Computed values

Crystal & Symmetry & System & Method & Remark & Result & experiment \\
\hline
MgZnO2 & R-3m & - & DFT-PBEsol & - & theoretical E_g 2.34 eV & MgZnO2 (alloy, P63mc): band gap = 4.5 eV (film) \\
B1 lead selenide & - & - & DFT-HSE06 & - & theoretical E_g 0.71 eV & band gap = 0.28 eV (direct) \\
TaSbSe5 & Pm & - & PBE+D3(BJ) & - & volume 32.4 Å3/atom & - \\
NbTiO4 & I-4m2, no. 119 & +1.6% biaxial strain parallel to (001) & CHGNet 0.3.0 (machine-learned potential) & - & total energy per atom referenced to zero strain 3.762 meV atom⁻¹; half-trace of the in-plane stress tensor (compression negative) 3.208 GPa & - \\
BaCo2Bi2O & P4/mmm & -2.25% biaxial strain in the (001) plane & MACE-MPA-0 (machine-learned potential) & - & total energy per atom referenced to zero strain 7.434 meV atom⁻¹; half-trace of the in-plane stress tensor (compression negative) -2.121 GPa & - \\
silver & - & under 4.5 GPa & DFT-PBEsol & - & volume 16.1 Å3/atom & Ag (Fm-3m) at ambient pressure: volume = 17.06 Å³/atom (diffraction) \\
CdMgAg4La2 & P4/mmm, no. 123 & - & DFT-PBE & - & cell length a 5.134 Å; lattice constant c 7.277 Å; theoretical density 7.324 g/cm3; average nearest-neighbor distance 3.136 Å & - \\
ordered Sn0.375Si0.625 & R3m, no. 160 & - & DFT-PBE & - & ΔE_f 0.14 eV per atom & - \\
Pb2GeSiO8 & P3, no. 143 & - & SevenNet-l3i5 (machine-learned potential) & without LO-TO splitting & highest phonon wavenumber at q = 0 (without LO–TO splitting) 954 cm-1 & - \\
AlBiO4 & P3121 & - & DFT (LDA) & - & theoretical E_g (direct) 1.129 eV & - \\
Al2PAs & F-43m & - & DFT-PBE & doubtful: it includes the strain energy of another functional's geometry & ΔE_f -0.56 eV per atom & - \\
InScO3 & P63/mmc, no. 194 & - & DFT (LDA) & - & theoretical E_g 2.14 eV & - \\
Cu5Ca & P6/mmm, no. 191 & -0.5% biaxial strain parallel to (11-20) & DFT-PBE & - & DOS near E_F (about ±0.2 eV) 0.428 states/eV per atom & - \\
CaSn & Cmcm & - & DFT-PBE & - & DOS near E_F (about ±0.2 eV) 0.486 states/eV per atom & - \\
cadmium telluride & - & +1.2% uniaxial strain parallel to [001] & B3LYP+D3(BJ) & - & theoretical E_g 1.86 eV & unstrained CdTe (F-43m): band gap = 1.47 eV (300 K) \\
TiSiCSn & R3m, no. 160 & - & rev-vdW-DF2 & - & DOS near E_F (about ±0.2 eV) 0.702 states/eV per atom; average Fermi velocity 2.333 10⁵ m/s; spin polarisation near the Fermi level 7.56 %; largest atomic spin magnetic moment 0.071 Bohr magnetons & - \\
ordered AgCl0.75Br0.25 & P4/mmm, no. 123 & - & DFT-PBEsol & - & volume 19.2 Å3/atom & - \\
GaBAs2 & R3m, no. 160 & under 6 GPa & DFT (LDA) & - & volume 16.9 Å3/atom & - \\
face-centered cubic titanium & - & - & EAM (force field) & - & volume 17.9 Å3/atom & Ti (P63/mmc): volume = 17.66 Å³/atom (diffraction) \\
GeSi5 & C2/m & -1.5% uniaxial strain along [010] & DFT-PBE & - & theoretical E_g 0.20 eV & - \\
AuSn8Sb & C222 & -0.75% biaxial strain in the (010) plane & SevenNet-l3i5 (machine-learned potential) & - & volume 28.1 Å3/atom & - \\
Pt2Co2SiSn3 & Pm, no. 6 & - & PET-OMat-S (machine-learned potential) & - & bulk elastic modulus 127 GPa & - \\
Fe4LiNaO6 & P-3m1, no. 164 & - & DFT-r2SCAN & - & net magnetic moment μ 1.50 μ_B/atom & - \\
ordered GaP0.25As0.75 & Amm2, no. 38 & -1.5% biaxial strain parallel to (001) & DFT (LDA) & - & hole effective mass (harmonic mean over directions) 0.101 m_e & - \\
CrMo5Ti2N8 & P3m1, no. 156 & - & DFT-PBE & - & DOS near E_F (about ±0.4 eV) 0.545 states/eV per atom & - \\
Ti7HfSi7Ge & Pm, no. 6 & +1.5% biaxial strain parallel to (001) & DFT-PBEsol & - & DOS near E_F (about ±0.4 eV) 0.408 states/eV per atom; total energy per atom referenced to zero strain 6.437 meV atom⁻¹; half-trace of the in-plane stress tensor (compression negative) 4.595 GPa & - \\
NiCoPtSi6 & I4mm, no. 107 & - & MACE-MPA-0 (machine-learned potential) & - & stiffness matrix element C44 40.82 GPa; Poisson's ratio from the Hill-averaged bulk and shear moduli 0.393; v_L (polycrystal) 5.784 km s⁻¹; transverse acoustic velocity v_T in polycrystalline form 2.428 km s⁻¹; Debye temperature from elastic constants 337.6 K & - \\
B1 rubidium chloride & - & - & r2SCAN+D3(BJ) & - & bulk elastic modulus 19 GPa & bulk modulus = 15.6 GPa (NaCl structure, 298 K, adiabatic) \\
L1₁-ordered CuPt & - & +2% uniaxial strain parallel to [0001] & DFT-PBEsol & - & volume 13.6 Å3/atom & - \\
Zn2CdS3 & P3m1, no. 156 & - & DFT (LDA) & - & stiffness matrix element C33 141.9 GPa; stiffness matrix element C44 24.34 GPa; Poisson's ratio from the Hill-averaged bulk and shear moduli 0.335; v_L (polycrystal) 4.998 km s⁻¹; transverse acoustic velocity v_T in polycrystalline form 2.490 km s⁻¹; Debye temperature from elastic constants 304.1 K & - \\
SnMgTe2 & P4/mmm, no. 123 & - & MACE-MPA-0 (machine-learned potential) & - & wavenumber of the lowest-lying optical phonon at the Brillouin zone centre (negative if imaginary) 39.73 cm-1 & - \\
manganese(II) iodide & C2/m, no. 12 & +3.6% uniaxial strain parallel to [010] & mBJ & - & largest atomic spin magnetic moment 4.447 Bohr magnetons & unstrained MnI2 (hexagonal, P-3m1): ordered moment = 4.6 μB (for Mn, neutron diffraction) \\